Simulation summary

[r2SCAN+rVV10] GdBN2 (R-3c): mean atomic volume = 11 Å3/atom
[r2SCAN+rVV10] Al2Fe3Si3 (P-1, #2): shear modulus = 135 GPa, Young's modulus E = 326 GPa; vs measured: shear modulus = 102 GPa (polycrystal, 98% dense, ultrasonic sound velocities), Young's modulus = 249 GPa (polycrystal, 98% dense, ultrasonic sound velocities)
[r2SCAN] Cu4Be (I4/mmm): elongation of the equilibrium crystal shape = 1, equilibrium crystal shape (ECS) flatness = 1.08, average surface energy γ_avg of the Wulff particle = 1.75 J/m^2, formation energy ΔEf for a 5 nm crystallite = 0.117 eV per atom, Wulff crystal sphericity = 0.94
[r2SCAN] (011) Sr2SiO4 surface (Pnma, #62) (remark: perhaps lowered by a distortion): E_surf = 1.0 J/m^2
[r2SCAN] Mn4C (Pm-3m): elongation of the equilibrium crystal shape = 1, equilibrium crystal shape (ECS) flatness = 1, surface area fraction of the dominant form on the equilibrium crystal shape = 43 %, average surface energy γ_avg of the Wulff particle = 1.965 J/m^2, formation energy ΔEf for a 5 nm crystallite = 0.122 eV per atom, Wulff crystal sphericity = 0.95
[r2SCAN] (100) spinel Ti2LiO4 surface (Fd-3m, #227): DFT-r2SCAN adsorption energy of atomic hydrogen = -0.15 eV
[r2SCAN] (021) MoAl7Gd8O24 surface (P-1, #2): E_surf = 1.6 J/m^2
[r2SCAN] (001) Ti5CaO11 surface (P21/c, #14): E_surf = 1.0 J/m^2
[r2SCAN] AsSe2 (C2, #5): compression modulus = 13 GPa
[r2SCAN] CsHf2(PO4)3 (R-3c): density ρ = 4.86 g/cc, energy relative to the most stable decomposition products = -44 meV per atom, E_coh = 6.20 eV per atom; vs measured: density = 4.87 g/cm³ (single crystal, directly measured density)
[r2SCAN] rhabdophane-type NdPO4: formation energy = -3.2 eV per atom; vs measured: NdPO4 (monazite, P21/c): formation enthalpy = -1965 kJ/mol, or -3.394 eV/atom (powder, 298.15 K, high temperature drop solution calorimetry)
[r2SCAN+U] La6MoO12 (R-3): shear modulus = 54 GPa, Young's modulus E = 142 GPa
[r2SCAN] (211) Cu4YGe2 surface (P42/mnm, #136): H2O adsorption energy ΔE_ads in the molecular state from r2SCAN = -1.08 eV
[r2SCAN] Cr3BO6 (Pnma, #62): density ρ = 4.77 g/cc, energy relative to the most stable decomposition products = 20 meV per atom, E_coh = 5.83 eV per atom
[r2SCAN] (001) Bi4Cu4W7O32Se surface (P1, #1): E_surf = 0.5 J/m^2
[HSE06] thortveitite-type In2Si2O7, neutral V_O center: change in net spin moment caused by a single vacancy = 0.00 Bohr magnetons
[r2SCAN+rVV10] AlIn3Sr3 (Imm2, #44): net spin moment = 0.0 μB per atom
[r2SCAN+rVV10] Ge2Te3 (P-1): shear modulus = 7 GPa, Young's modulus E = 17 GPa
[r2SCAN] NiLaSb2 (P4/nmm, #129): formation energy = -0.9 eV per atom
[r2SCAN] Ti5Hg3 (P4/mmm), (104) surface: vacuum work function = 4.4 eV
[r2SCAN] GaY2S (Cmcm, #63), neutral V_Ga center: change in net spin moment caused by a single vacancy = 0.00 Bohr magnetons
[r2SCAN+U] scheelite-type MoBaO4: formation energy = -2.7 eV per atom; vs measured: formation enthalpy = -373.8 kcal/mol (298 K)
[r2SCAN+rVV10] SnZnAg2Se3S (Cm, #8): density ρ = 5.56 g/cc, energy relative to the most stable decomposition products = 48 meV per atom, E_coh = 3.24 eV per atom
[the study of a defect (r2SCAN, against HSE06's band edges, with one trapped carrier's self-interaction removed)] GeSe2 (Fdd2, #43), Na_i center: energy of formation of the defect with the Fermi energy at the gap centre, in the growth limit that favours it = 0.01 eV, formation energy of the interstitial with the Fermi level at midgap, referenced to the pure element = -2.12 eV
[r2SCAN+rVV10] (010) Ti3Ba4O10 surface (Cmce, #64): E_surf = 0.9 J/m^2
[r2SCAN] Nb3CrS6 (P6322, #182): max. atomic moment = 2.84 Bohr magnetons, saturation magnetisation μ_0M_s = 0.20 T, absolute spin polarisation at the Fermi level = 88 %, energetic preference for ferromagnetism over the lowest-lying alternative ordering = 17 meV per magnetic atom; vs measured: saturation moment per atom = 0.27 μB (magnetometry)
[r2SCAN+rVV10] NaBi5Ta4O18 (Cm), (010) surface (remark: from the mean of two faces 2.2 eV apart): electron affinity (semilocal DFT) = 2.77 eV, semi-local DFT ionization potential (IP) = 6.10 eV
[r2SCAN] InZr4N2 (Cmcm, #63), C_i center: binding energy for single-C insertion = -0.91 eV, relaxation volume of one C interstitial = 6.1 Å^3, ΔM_tot of the cell on adding one C atom = 0.00 Bohr magnetons
[r2SCAN] Zr3NiN3 (P4/mmm, #123): density ρ = 7.33 g/cc, energy relative to the most stable decomposition products = 19 meV per atom, E_coh = 6.80 eV per atom, density of states at the Fermi level = 0.23 per eV per atom
[r2SCAN+rVV10] SnBeAg2Te4 (I-42m, #121), H_i center: binding energy for single-H insertion = -0.94 eV, relaxation volume of one H interstitial = 15.6 Å^3, ΔM_tot of the cell on adding one H atom = 0.00 Bohr magnetons
[r2SCAN] Pt3Pd2Sr (P6/mmm, #191): computed band gap = 0.0 eV
[r2SCAN+rVV10] SnZr3C (Pnma, #62), no spin: density ρ = 7.14 g/cc, E_coh = 6.53 eV per atom, density of states at the Fermi level = 0.436 per eV per atom